Calculated properties

Fe2CoCuB4 (Imm2), -1.6% uniaxial strain along [100]
functional: DFT-PBEsol
atomic volume: 7.8 A^3/atom

rutile RuO2, -3% equibiaxial strain in (001)
functional: GFN1-xTB (tight binding)
atomic volume: 10.1 A^3/atom
measured: unstrained RuO2 (P42/mnm): volume 10.45 Å³/atom (diffraction)

monoclinic ScOF, -1% equibiaxial strain in (001)
functional: DFT-PBEsol
atomic volume: 11.2 A^3/atom
measured: unstrained ScOF (P21/c): volume 11.46 Å³/atom (diffraction)

tetragonal MgNbPt2 (P4/mmm, No. 123)
functional: SCAN+rVV10
atomic volume: 15.2 A^3/atom

FePb (P6/mmm), spins parallel
functional: DFT-PBEsol
atomic volume: 19.1 A^3/atom

tetragonal Ag2CuIn2 (I4/mmm, No. 139)
functional: SevenNet-0 (machine-learned potential)
atomic volume: 19.6 A^3/atom

triclinic Ag3AuCd2O8 (P-1, No. 2)
functional: PET-OMAD-S (machine-learned potential)
atomic volume: 12.4 A^3/atom

Hg7Se5Te2 (R3m)
functional: DFT-r2SCAN
atomic volume: 31.3 A^3/atom